Calculated properties

PET-MAD-S 1.6 (machine-learned potential) gives HfZr3O8 (Amm2, orthorhombic) ((001) in-plane biaxial strain of +3%, no out-of-plane cell relaxation) an energy relative to the unstrained cell of 35.49 meV/atom and a mean in-plane stress, positive in tension of 15.84 GPa.

PBE predicts that Sc3InN4 (P2_1/m, monoclinic) has a volume of 11.9 Å³ per atom.

PET-MAD-S 1.6 (machine-learned potential) gives TiWRu2 (P4/mmm) a shear modulus (Hill average) of 91.14 GPa, a Young's modulus (Hill average) of 239.4 GPa, an elastic constant C11 of 375.8 GPa, an elastic constant C12 of 98.79 GPa, an elastic constant C13 of 160.4 GPa and an elastic constant C33 of 335.6 GPa.

PBEsol gives hcp Al (P63/mmc) a density of states within about 0.2 eV of the Fermi level of 0.420 states/eV per atom and a mean Fermi velocity of 14.66 10⁵ m/s.

PBE+D3(BJ) gives cadmium(II) chloride (R-3m, rhombohedral) (-1% (0001) biaxial strain) a volume of 24.7 Å³ per atom. When unstrained CdCl2 (R-3m) is measured, the volume is 24.94 Å³/atom (diffraction).

PBE gives KAgIn2S4 (I-4, tetragonal) (fixed KAgIn2Se4 cell) a calculated band gap of 0.81 eV.

PBE gives fcc nickel a magnetic moment of 0.60 μB per atom. In the lab, it shows a saturation moment per atom of 0.616 μB (near 0 K).

PBE gives ZnHgS2 (P4/mmm, tetragonal) a density of 7.097 g/cm³, a mean distance to the nearest neighbour of 2.656 Å, a lattice constant a of 3.813 Å, a lattice constant c of 5.312 Å and a mean distance from the Zn site to its 6 nearest neighbours of 2.683 Å.

PBE gives a 2D sheet of molybdenum ditelluride a lattice constant a of 3.488 Å, a lattice constant b of 6.361 Å, a mean distance to the nearest neighbour of 2.756 Å, a height between the outermost atoms of 4.162 Å, a shortest distance from Mo to its first shell of neighbours of 2.716 Å and a longest distance from Mo to its first shell of neighbours of 2.883 Å.

PBEsol predicts that GaAlN2 (P3m1, trigonal) (+1% (0001) biaxial strain) has an energy relative to the unstrained cell of 2.879 meV/atom and a mean in-plane stress, positive in tension of 4.296 GPa.

PBE gives LiAlTi2O6 (P4/mmm, tetragonal) (remark: doubtful) a hole mass (harmonic mean over directions) of 1.697 m_e.

HSE06+D3(BJ) gives monoclinic hafnia a calculated smallest direct gap of 5.722 eV. Experiment gives HfO2 (P21/c) a smallest direct gap of 5.61 eV (monoclinic, powder, 300 K, diffuse reflectance).

HSE06 gives a 2D sheet of calcium chloride (-1.2% in-plane biaxial strain) an ionization energy of 9.21 eV.

r²SCAN+rVV10 predicts that Ga3B2P5 (R3m, rhombohedral) (remark: doubtful: it includes the strain energy of another functional's geometry) has a formation energy of -0.25 eV per atom.

PBEsol gives Ge5SiN8 (R-3m, rhombohedral) (-0.8% (0001) biaxial strain) a strain normal to the (0001) plane of 0.241 %.

HSE06@PBE predicts that GeSi7C8 (P3m1, trigonal) (+0.75% axial strain in the [0001] direction) has a calculated smallest direct gap of 4.372 eV.

PBE gives θ-aluminum oxide (+1% (001) biaxial strain) an electron effective mass of 0.36 electron masses.

PBE predicts that IrCu (R-3m, rhombohedral) has a volume of 13.5 Å³ per atom.

r2SCAN gives yttrium tantalate (I-4m2, tetragonal) (+2.4% (001) biaxial strain) a lattice constant a of 4.090 Å, a lattice constant c of 10.79 Å, a density of 6.141 g/cm³, a mean distance to the nearest neighbour of 2.026 Å, a shortest distance from Y to its first shell of neighbours of 2.176 Å and a longest distance from Y to its first shell of neighbours of 2.176 Å. When unstrained YTaO4 (phase not stated) is measured, the density is 7.5 g/cm³ (Nb-activated phosphor).

r2SCAN gives cubic lanthanum cobalt oxide (Pm-3m, cubic) a density of states within about 0.2 eV of the Fermi level of 0.746 states/eV per atom, a spin polarisation near the Fermi level of -78.18 % and a largest spin moment on one atom of 1.344 μB.

PET-MAD-S 1.6+D3(BJ) (machine-learned potential) predicts that ZrSi3O8 (Fmm2) (-3% uniaxial strain along [001]) has an energy relative to the unstrained cell of 3.247 meV/atom and a uniaxial stress, positive in tension of -1.659 GPa.

PBE+D3(BJ) gives WMoS3Se (Cm, monoclinic) (-0.75% (100) biaxial strain) a volume of 17.7 Å³ per atom.

LDA predicts that Sr2ZrRuO6 (P4/mmm, tetragonal) (remark: not the ground state) has a density of states at the Fermi level of 0.512 states/eV per atom and a largest spin moment on one atom of 0.000 μB.

rVV10 gives CdNiCl4 (C2/m, monoclinic) (+1.2% axial strain in the [010] direction) a calculated band gap of 1.28 eV.